First-principles data

Compound	Space group	System	measured	Theory	Remark	Result
TiPtSi	Pnma	-	-	r2SCAN+SOC	doubtful: it includes the strain energy of another functional's geometry	energy of formation -1.06 eV/atom
Al$_{2}$SrSi$_{2}$	P$\bar{3}$m1, trigonal	-	a = 4.183, c = 7.41 Å (single crystal, 90 K, single-crystal diffraction)	PBE	-	lattice constant a 4.209 Å; lattice constant c 7.446 Å
Na$_{3}$HF$_{2}$	C2/m, monoclinic	-	-	PBE	-	mean electron mass 1.02 m_e
ordered Si$_{0.5}$Ge$_{0.25}$Sn$_{0.25}$	P3m1, trigonal	$\mathrm{v_{Si}}$[0] defect (next to 1 Ge and 3 Sn), 36-atom host supercell	-	r2SCAN	doubtful	net spin moment of the cell 0.250 μB; largest spin moment on one atom 0.039 μB
ordered CaTe$_{0.25}$Se$_{0.75}$	Pm$\bar{3}$m, cubic	-	-	PET-MAD-S 1.6 (machine-learned potential)	-	energy of formation -2.20 eV/atom
Na$_{4}$H$_{3}$F(110) surface	P4/mmm, tetragonal	7.1-Å-thick slab	-	PBEsol	-	ionization energy 4.24 eV
ordered Sn$_{0.5}$Ge$_{0.5}$O$_{2}$(100) surface	P$\bar{4}$2$_{1}$m, tetragonal	6.9-Å-thick slab	-	PBEsol	-	electron affinity 6.20 eV
HfZrSiGeO8	I-4m2	-	-	LDA	-	highest zone-centre vibration of the computed cell 999.3 cm⁻¹; energy of mixing from HfZrSi2O8 and HfZrGe2O8 in the I-4m2 structure 6.065 meV/atom; hole mass (harmonic mean over directions) 2.671 m_e; shear modulus (Hill average) 100.0 GPa; Young's modulus (Hill average) 262.6 GPa; elastic constant C11 421.6 GPa
TiO2(B)	C2/m	(100) surface, 11.6 Å film	TiO2 (rutile, P42/mnm): mean surface energy = 2.2 J/m² (calorimetry)	vdW-DF-cx	doubtful: it includes the strain energy of another functional's geometry	surface energy 1.73 J/m2
ordered Hf$_{0.5}$Ti$_{0.5}$S$_{2}$	P2/m, monoclinic	nanosheet, 1L	-	PBEsol	-	electron affinity 5.88 eV
GaS	R$\bar{3}$m, rhombohedral	nanosheet, 2L	-	PBE+D3(BJ)	-	hole mass (harmonic mean over directions) 4.126 m_e
IrMn$_{3}$(0001) surface	P6$_{3}$/mmc, hexagonal	8.0-Å-thick slab	-	WC	doubtful: it includes the strain energy of another functional's geometry	surface energy 3.01 J/m2